DFT results

With r²SCAN-L, we obtain for FeNbTa in Fmmm a density of states within about 0.2 eV of the Fermi level of 1.045 states/eV per atom.
Calculations on Ni3AgSb2Bi in Cm (-0.75% uniaxial strain along [001]) with PBEsol yield a density of states within about 0.2 eV of the Fermi level of 0.446 states/eV per atom, an energy relative to the unstrained cell of 0.320 meV/atom and a uniaxial stress, positive in tension of -0.855 GPa.
Calculations on Mo2TaSe6 in Cm (-2.4% biaxial strain in the (001) plane) with r²SCAN+D3(BJ) yield a density of states within about 0.2 eV of the Fermi level of 0.412 states/eV per atom, an energy relative to the unstrained cell of 17.37 meV/atom and a mean in-plane stress, positive in tension of -5.604 GPa.
Calculations on GaMo2Si in P63/mmc with MS-PBEl yield a density of states within about 0.2 eV of the Fermi level of 0.522 states/eV per atom.
With optB86b-vdW+SOC, we obtain for Fe2WCSn in P4/mmm (+2% biaxial strain in the (001) plane) a density of states within about 0.2 eV of the Fermi level of 0.655 states/eV per atom, a largest spin moment on one atom of 1.831 μB and a largest orbital moment on one atom, in size of 0.079 μB.
Calculations on GaMnCu2Se4 in I-42m with PBEsol yield a density of states within about 0.2 eV of the Fermi level of 0.320 states/eV per atom, a spin polarisation near the Fermi level of 98.13 % and a largest spin moment on one atom of 3.842 μB.
Calculations on Bi2VZr3Nb3 in P-62m with HSE06 yield a density of states within about 0.2 eV of the Fermi level of 0.689 states/eV per atom.
With AM05, we obtain for Al2Cu4Y in I4/mmm (-3.6% biaxial strain in the (001) plane) a density of states within about 0.2 eV of the Fermi level of 0.377 states/eV per atom.
With HSE06, we obtain for Mn3Sn in P63/mmc (at 4 GPa) a density of states within about 0.2 eV of the Fermi level of 0.382 states/eV per atom, a spin polarisation near the Fermi level of -29.86 % and a largest spin moment on one atom of 3.532 μB. When Mn3Sn (P63/mmc) at ambient pressure is measured, the ordered moment is 3 μB (for Mn, by neutron diffraction).
With r²SCAN, we obtain for GaAu3Ca2 in R-3m a density of states within about 0.2 eV of the Fermi level of 0.466 states/eV per atom.
Calculations on GaZnRuIr in F-43m (-2% biaxial strain in the (110) plane) with PBEsol yield a density of states within about 0.2 eV of the Fermi level of 0.900 states/eV per atom, a mean Fermi velocity of 4.448 10⁵ m/s, an energy relative to the unstrained cell of 15.28 meV/atom and a mean in-plane stress, positive in tension of -9.328 GPa.
With LDA, we obtain for A15 V3Pt in Pm-3n (+1% biaxial strain in the (001) plane) a density of states within about 0.2 eV of the Fermi level of 1.492 states/eV per atom.